Computed values

[DFT (PBE)] AgLi3Cl3Br [No. 107], uniaxial [110] strain of -1% (remark: doubtful): longest Cl–neighbour distance in the first coordination sphere = 2.942 Å
[DFT (PBE)] rock-salt titanium carbide, uniaxial [001] strain of -2%: average DOS within approximately ±0.2 eV of the Fermi level = 0.150 states/eV per atom, E_strain = 6.396 meV atom⁻¹, σ (uniaxial, tension positive) = -10.30 GPa
[DFT (r2SCAN)] Hf3ZrO8 (hafnium zirconium oxide) [No. 111]: cell parameter a = 5.067 Å, length of lattice vector c = 5.209 Å, density ρ = 9.370 g cm⁻³, mean distance to the closest neighbouring atom = 2.059 Å, distance from zirconium to the closest atom in its first coordination shell = 2.076 Å, longest Zr–neighbour distance in the first coordination sphere = 2.076 Å
[DFT (r2SCAN)] ScAlN2 (scandium aluminum nitride) [No. 123], [100], [001] shear strain component = +1.5%: mean distance to the closest neighbouring atom = 2.153 Å, distance from scandium to the closest atom in its first coordination shell = 2.153 Å, longest Sc–neighbour distance in the first coordination sphere = 2.159 Å
[DFT (r2SCAN)] NaCl-type rubidium iodide: atomic volume = 50.7 Å³/atom; vs observed: volume = 49.21 Å³/atom (diffraction)
[DFT (PBEsol)] Pt-Ag-Cu compound Pt2AgCu [No. 225]: cell parameter a = 6.155 Å, density ρ = 16.00 g cm⁻³, mean distance to the closest neighbouring atom = 2.665 Å
[PBE0] CoSbS [P213]: calculated E_gap = 2.01 eV; vs observed: CoSbS (Pbca): band gap = 0.69 eV (undoped, from high-temperature resistivity, Arrhenius fit of resistivity)
[DFT (PBEsol)] La2NiScO6 [P4/mmm] (remark: doubtful): average DOS within approximately ±0.2 eV of the Fermi level = 0.085 states/eV per atom, spin polarization ratio near the Fermi energy = -0.44 %, largest local magnetic moment (spin contribution) = 0.199 μ_B